Calculated properties

| formula | symmetry | system | method | remark | result | measured |
|---|---|---|---|---|---|---|
| CuLaRbO3 | #44 | P = 4 GPa | GGA-PBEsol | - | density of electronic states g(E) within roughly 0.2 eV on either side of the Fermi level 0.150 states/eV per atom | - |
| high-temperature clinoenstatite (MgSiO3) | - | - | PBE+D3(BJ) | - | volume 10.8 Å³ per atom | MgSiO3 (Pbca): volume = 10.41 Å³/atom (diffraction) |
| Cr2NbSi6 | #21 | +2% biaxial strain parallel to (001) | TPSS | - | density of electronic states g(E) within roughly 0.2 eV on either side of the Fermi level 0.429 states/eV per atom | - |
| SnSiC2 | #156 | - | GGA-PBE | - | effective mass of electrons 0.33 m_e | - |
| Nb3TaS8 | #156 | in the TaNb3Se8 lattice | PBE+rVV10L | doubtful | density of electronic states g(E) within roughly 0.4 eV on either side of the Fermi level 0.703 states/eV per atom | - |
| MnCoLi6N4 | #23 | - | PET-OMat-S (machine-learned potential) | - | ΔE_f -0.50 eV atom⁻¹ | - |
| rocksalt BaS | - | +1% [001] uniaxial strain | PET-MAD-S 1.6 (machine-learned potential) | - | volume 33.3 Å³ per atom | unstrained BaS (Fm-3m): volume = 32.58 Å³/atom (diffraction) |
| AlScYN3 | #156 | - | revPBE | - | theoretical minimum vertical band gap 1.512 eV | - |
| Cu4Na2S3 | #12 | +2.4% biaxial strain parallel to (010), zero out-of-plane strain | r2SCAN meta-GGA | - | strain energy E_s 6.948 meV per atom; average in-plane normal stress (+ tensile, − compressive) 2.618 GPa | - |
| In2Zr4CN | #164 | in the Ti4In2CN lattice | GGA-PBE | - | theoretical E_g 0.00 eV | - |
| AuAsO2 | #166 | - | r2SCAN meta-GGA | - | theoretical minimum vertical band gap 1.926 eV | - |
| PtPdGeSi | #6 | P = 2.5 GPa | GGA-PBEsol | - | DOS at E_F 0.260 states/eV per atom | - |
| CuAu-ordered GaInSb2 | - | +1.6% [100] uniaxial strain | GGA-PBEsol | - | volume 31.8 Å³ per atom | - |
| Cs2ClBr | #99 | - | PBE0@PBE | - | theoretical minimum vertical band gap 6.341 eV | - |
| In2Sc2SeTe5 | - | sheet | HSE06 hybrid DFT | doubtful: the step to a band edge, which was taken from another method's bands, may not hold here | theoretical minimum vertical band gap 0.932 eV | - |
| NbCo3Li2O8 | #186 | - | PBE+U | - | largest on-site spin moment 0.000 μ_B | - |